With r2SCAN+rVV10, we obtain for SrCaMgAsP in Cmc21 an energy above hull of 1 meV/atom, a cohesive energy of 3.80 eV/atom and a density of 3.34 g/cm³. With r2SCAN+rVV10, we obtain for WMoSe3S in P-6m2 (T/K = 300) a lattice thermal conductivity of 46 W/(m K), an isotopically pure lattice thermal conductivity of 53 W/(m K), a lattice thermal conductivity in 100 nm grains of 17 W/(m K), a lattice thermal diffusivity of 25 mm²/s, an isochoric heat capacity of 1.87 MJ/(m³ K) and a heat capacity weighted anharmonic linewidth percent of frequency of 0.24. With HSE06 with spin–orbit coupling, we obtain for holes in ScV3O9 in C2/c (remark: The holes are so heavy that they may hop rather than move in bands, which the calculation assumes) a highest power factor over relaxation time (300 K) of 8.5 ×10¹⁰ W/(m K² s), a highest power factor over relaxation time (600 K) of 11 ×10¹⁰ W/(m K² s) and a highest power factor over relaxation time (900 K) of 11 ×10¹⁰ W/(m K² s). With r2SCAN and r2SCAN+rVV10, we obtain for SiSe in Cmc2_1 (remark: signs depend on the cell's orientation) an electrons' part of the Pockels coefficient (r33) of 70.6 pm/V, an electrons' part of the Pockels coefficient (r23) of 1.23 pm/V, an electrons' part of the Pockels coefficient (r51) of 2.30 pm/V, an electrons' part of the Pockels coefficient (r13) of 2.42 pm/V and an electrons' part of the Pockels coefficient (r42) of 0.83 pm/V. Calculations on hole-type charge carriers in SrB4O6F2 in P-1 with r2SCAN with spin–orbit coupling (remark: The holes are so heavy that they may hop rather than move in bands, which the calculation assumes) yield a Seebeck coefficient at 600 K (doping 1e+18 per cm³) of 830 μV/K, a Seebeck coefficient at 600 K (doping 1e+19 per cm³) of 631 μV/K, a Seebeck coefficient at 600 K (doping 1e+20 per cm³) of 433 μV/K and a Seebeck coefficient at 600 K (doping 1e+21 per cm³) of 230 μV/K. Calculations on Na2Cu2Si4O11 in P-1 (T/K = 300) with r²SCAN yield a median speed (heat carriers along the best direction) of 2.7 km/s and a median lifetime (heat carriers along the best direction) of 3.3 ps. With r²SCAN, we obtain for TbPdGa in Pnma a highest phonon energy of 25 meV. Calculations on BaMoO4 in Pnma with r²SCAN yield a volume of 17.1 Å³/atom. In the lab, BaMoO4 (I41/a) shows a volume of 16.67 Å³/atom (298 K, diffraction).